DFT results

Crystal & Space group & measured & Theory & Result \\
\hline
C$_{7}$H$_{8}$O$_{2}$S$_{2}$ & P2$_{1}$/c & - & r2SCAN + SOC & valence spin splitting 0.00 meV; valence spin splitting coefficient α 0.00 eV Å; conduction spin splitting 0.00 meV; conduction spin splitting coefficient α 0.00 eV Å \\
pyrostilpnite silver orthothioantimonite & - & Ag3SbS3 (R3c): band gap = 1.91 eV (single crystal, 300 K, optical absorption edge) & DFT-HSE06 & computed band gap 2.29 eV \\
SrRh5Sb3 & Cmcm & - & DFT-r2SCAN & computed band gap 0.00 eV \\
Ti$_{4}$SnC$_{2}$ & R$\bar{3}$m & - & DFT-r2SCAN & unscreened plasma energy of free electrons 3.51 eV; least unscreened plasma energy over polarisations 1.73 eV; lowest plasmon 16.16 eV; sunlight absorbed by an opaque piece 47 %; daylight through a 10 nm film 33 %; width of hyperbolic range 0.00 eV \\